Calculated properties

2H-gold by CHGNet 0.3.0 (machine-learned potential) => volume per atom 18.1 Å^3/atom [experiment: volume = 17.77 Å³/atom (diffraction)]
Ta2LiNaO6 [Cmmm, #65] by TPSS => volume per atom 11.8 Å^3/atom
NbZrN2 [Imma, #74], +1% axial strain in the [100] direction by PET-OMat-S (machine-learned potential) => volume per atom 11.6 Å^3/atom
Al2VTaSc2As2 [Pm, #6], 3 GPa by PBEsol => volume per atom 16.3 Å^3/atom
titanium carbide (TiC) [P63/mmc, #194] by PET-MAD-S 1.6 (machine-learned potential) => volume per atom 12.2 Å^3/atom [experiment: TiC (Fm-3m): volume = 10.13 Å³/atom (diffraction)]
MoIr [P-6m2] by PBEsol => volume per atom 14.6 Å^3/atom [experiment: MoIr (Pmma): volume = 14.64 Å³/atom (diffraction)]
CoNi3Al4 [P4/mmm], at 6 GPa by PBEsol => volume per atom 11.2 Å^3/atom
LiAgO [P4/mmm, #123], 2.5 GPa by PW91 => volume per atom 12.0 Å^3/atom
AlB3N4 [P-4m2, #115], (110) biaxial strain, ε = -3% by PBE => volume per atom 6.7 Å^3/atom
MoWNb [P3m1, #156], 4 GPa by PBE => volume per atom 16.3 Å^3/atom
AlGaP2 [R3m, #160] by PBEsol => volume per atom 20.3 Å^3/atom
HfGe4SiN8 [C2/m, #12] by PBE => volume per atom 10.6 Å^3/atom
PbV7O12 [C2/m, #12] by PBE+U => volume per atom 11.1 Å^3/atom
PdTiZr2Si4 [Pm, #6] by PBEsol => volume per atom 15.8 Å^3/atom
CuLiIBr [P3m1, #156] by PBEsol => volume per atom 25.8 Å^3/atom
monoclinic ZrO2 [P21/c] by rigid-ion Morse (force field) => volume per atom 11.8 Å^3/atom [experiment: volume = 11.70 Å³/atom (diffraction)]
Hg4SSe3 [P3m1, #156], (0001) biaxial strain, ε = -2.4% by PBEsol => volume per atom 27.4 Å^3/atom
Ni2PtCoFe4 [P4/mmm, #123] by EAM (force field) => volume per atom 11.5 Å^3/atom
tungsten trisulfide (WS3) [Pm-3m, #221], (111) biaxial strain, ε = -1.2% by r2SCAN => volume per atom 25.1 Å^3/atom
4H-germanium by r2SCAN => volume per atom 22.8 Å^3/atom [experiment: Ge (Fd-3m): volume = 22.63 Å³/atom (298 K, diffraction)]
HfPtSe2Te2 [P2/m] by r²SCAN+D3(BJ) => volume per atom 26.7 Å^3/atom
CoFeO2 [P3m1, #156], +1.5% axial strain in the [0001] direction by MACE-MPA-0 (machine-learned potential) => volume per atom 10.7 Å^3/atom
Ge3Si [P-6m2, #187], +3% axial strain in the [0001] direction by r2SCAN => volume per atom 22.5 Å^3/atom
Zn2MnMg3O6 [P3m1, #156], P3m1 configuration, 12% heteroatomic pairs by r2SCAN => volume per atom 12.1 Å^3/atom